Computed values

AlGaTe<sub>2</sub>Se (Cm, monoclinic) was studied in DFT-LDA, where its average volume per atom equals 28.0 Å³ per atom. LaFeMnSi2 (I-4m2) was studied in r2SCAN meta-GGA (remark: doubtful), where its ΔE<sub>f</sub> equals -0.54 eV atom⁻¹. InKO<sub>2</sub> (P6<sub>3</sub>/mmc, hexagonal) was studied in HSE06 hybrid DFT, where its lowest zone-centre optic mode frequency (negative when imaginary) equals 51.79 cm⁻¹. Within r2SCAN meta-GGA, ordered Na<sub>0.5</sub>Li<sub>0.5</sub>AlTe<sub>2</sub> (I-4, tetragonal) is found to have a calculated VBM–CBM gap of 2.92 eV. MgB (R-3m, rhombohedral) was studied in HSE06 hybrid DFT, where its density of states within about 0.2 eV of the Fermi energy equals 0.165 states/eV per atom and its ⟨v<sub>F</sub>⟩ equals 8.203 10⁵ m/s. Within DFT (PBEsol), Ni<sub>2</sub>KSe<sub>2</sub> (I4/mmm, tetragonal) (remark: doubtful) is found to have a phonon-limited in-plane resistivity ρ<sub>ab</sub> at 300 K of 86.06 uOhm cm, a c-axis resistivity due to electron-phonon scattering at 300 K of 213.8 uOhm cm, an EPC constant λ of 0.920 and a 300 K electron mean free path of 1.431 nm. In the lab, it shows a resistivity of 350 μΩ cm (polycrystal, 295 K). Within r²SCAN+rVV10, ordered CdSe<sub>0.5</sub>Te<sub>0.5</sub> (R3m, rhombohedral) (+1% axial strain in the [0001] direction) is found to have a calculated VBM–CBM gap of 0.55 eV. Al<sub>2</sub>BaH<sub>2</sub> (P-3m1, trigonal) was studied in HSE06 hybrid DFT, where its lowest zone-centre optic mode frequency (negative when imaginary) equals 132.4 cm⁻¹. Within r2SCAN meta-GGA, Mo<sub>5</sub>Cu (Cmmm, orthorhombic) is found to have a D<sub>calc</sub> of 9.900 g/cc, a mean nearest-neighbour (NN) spacing of 2.669 Å, a lattice parameter along the a axis of 4.475 Å, a unit-cell parameter b of 9.126 Å, a c lattice constant of 4.463 Å and an average nearest-neighbor distance at the 8-coordinate Cu site of 2.725 Å. HfGeO4 (Cmmm) (+3% biaxial strain in the (001) plane) was studied in evGW0@r²SCAN, where its calculated VBM–CBM gap equals 3.75 eV. PdInAgCu (P4mm) was studied in HSE06 hybrid DFT, where its ΔE<sub>f</sub> equals -0.17 eV atom⁻¹. Sr2AgAs (R-3m) was studied in TM, where its calculated VBM–CBM gap equals 0.31 eV.